DFT results

trigonal ordered CdSe0.5Te0.5 (space group No. 156), (0001) biaxial strain, ε = +0.8% by DFT (PBEsol) -> atomic volume 31 Å³ per atom
rhombohedral yttrium scandium gallium nitride YSc2Ga2N5 (space group No. 166) by DFT (PBE) -> mh* (harmonic average over directions) 0.629 m₀
alpha-titanium monoxide by GFN1-xTB (tight binding) (remark: doubtful: it relaxed to a cell whose proportions differ from the given one's by over 8%) -> atomic volume 11 Å³ per atom; vs experimental value: volume 10.80 Å³/atom (diffraction)
Cd3ZnTe4 (space group Cm), -3% biaxial strain in the (001) plane by HSE06@PBE -> theoretical band gap 1.4 eV
hexagonal GeC (germanium carbide) (space group No. 194) by HSE06 hybrid DFT -> theoretical band gap 1.0 eV
trigonal ordered MoS0.75Se1.25 (space group No. 156), (0001) biaxial strain, ε = -0.8% by GFN1-xTB (tight binding) (remark: doubtful: it relaxed to a cell whose proportions differ from the given one's by over 8%) -> atomic volume 19 Å³ per atom
tetragonal BaLiTeF (space group No. 129) by SevenNet-l3i5 (machine-learned potential) (remark: without LO-TO splitting) -> highest Γ-point phonon frequency 319 cm^-1
Ag (elemental silver), uniaxial [001] strain of +2% by revPBE+D3(BJ) -> density of states N(E) averaged over approximately EF ± 0.2 eV 0.257 states/eV per atom, ⟨vF⟩ 14.47 10⁵ m/s, strain energy per atom 0.521 meV atom⁻¹, uniaxial stress (tension positive) 1.205 GPa
CaTiAsBr (space group Pmm2) by DFT (PBEsol) -> magnetization M 0.4 μ_B/atom
tetragonal ordered SnS0.5Se0.25Te0.25 (space group No. 119) by r2SCAN meta-GGA -> ΔHf -0.3 eV per atom
cubic VN (vanadium mononitride) (space group No. 225) by CHGNet 0.3.0 (machine-learned potential) -> longitudinal sound velocity vl (polycrystalline) 6.201 km s⁻¹, vt (polycrystal) 1.412 km s⁻¹, Debye temperature ΘD from the average sound velocity 232.8 K; vs experimental value: Debye temperature 420 K (calorimetric)
cubic Pd-Al compound PdAl (space group No. 221), using the PdCu cell parameters by r2SCAN meta-GGA -> theoretical band gap 0.0 eV
rhombohedral ordered NiGe0.25Si0.75 (space group No. 146) by MACE-MPA-0 (machine-learned potential) (remark: without LO-TO splitting) -> highest Γ-point phonon frequency 351 cm^-1
B2 RuZr (space group Pm-3m) by DFT (PBE) -> atomic volume 17 Å³ per atom; vs experimental value: volume 17.16 Å³/atom (diffraction)
alpha-Si3N4 (space group P31c), +2.4% biaxial strain in the (11-20) plane by DFT (PBE) -> relative change in the (11-20) interplanar spacing -1.479 %
PbRuO3 (space group Pm-3m) by DFT (PBEsol) -> atomic volume 12 Å³ per atom
rock-salt NaBr (space group Fm-3m), at 1.5 GPa by rSCAN -> mh* (harmonic average over directions) 0.951 m₀
monoclinic AuB3As3 (space group No. 6), using the AuB3P3 cell parameters by DFT (PBE) -> density of states N(E) averaged over approximately EF ± 0.2 eV 0.150 states/eV per atom
Sn2BrI3 (space group P3m1) by SevenNet-l3i5+D3(BJ) (machine-learned potential) -> C44 3.70 GPa, ν_VRH 0.336
TlFeNbO4 (space group P4322) by r2SCAN meta-GGA -> magnetization M 0.6 μ_B/atom
orthorhombic Ca-V-Pd compound CaVPd (space group No. 57) by DFT (PBE) -> magnetization M 0.0 μ_B/atom
rutile HfO2 (space group P42/mnm) by optB86b-vdW -> theoretical direct band gap 3.906 eV; vs experimental value: HfO2 (phase not stated): smallest direct gap 5.9 eV
FeB-type titanium monosilicide (space group No. 62), uniaxial [010] strain of -1% by r2SCAN meta-GGA -> atomic volume 15 Å³ per atom
orthorhombic calcium lead fluoride Ca3PbF8 (space group No. 65), (001) biaxial strain, ε = +1.5% by DFT (PBE) -> atomic volume 15 Å³ per atom
hexagonal Mo-Sn compound MoSn2 (space group No. 180), (0001) biaxial strain, ε = -0.8% by HSE06 hybrid DFT -> theoretical direct band gap 0.914 eV
B2 FeRh (space group Pm-3m), -4.5% biaxial strain in the (001) plane, other dimensions held by DFT (PBE) -> magnetization M 2.0 μ_B/atom; vs experimental value: unstrained FeRh (CsCl-type, Pm-3m): saturation moment per atom 1.85 μB (polycrystal, 52.0 at.% Rh; high-temperature ferromagnetic phase, extrapolated to 0 K, magnetization)
alpha-tin, uniaxial [001] strain of -0.8% by PET-OMAD-S (machine-learned potential) -> atomic volume 35 Å³ per atom; vs experimental value: unstrained Sn (Fd-3m): volume 34.19 Å³/atom (diffraction)
AgCuAl2 (space group Cm) by SevenNet-0 (machine-learned potential) -> compression modulus 110 GPa
monoclinic gallium scandium aluminum nitride Ga4ScAlN6 (space group No. 8), [001] axis strained by -3.6%, remaining dimensions unchanged by r2SCAN meta-GGA (remark: doubtful) -> strain energy per atom 14.86 meV atom⁻¹
1T-hafnium diselenide (space group No. 164) by PBE0@PBE -> theoretical direct band gap 2.927 eV; vs experimental value: smallest direct gap 2.02 eV (1T, reflectivity)
4H-silicon carbide, (0001) biaxial strain, ε = +2.25% by MEAM (force field) -> lowest zone-center optical phonon frequency (negative if imaginary) 91.52 cm^-1
monoclinic SnGe5Te6 (space group No. 6) by HSE06@PBE -> theoretical band gap 0.4 eV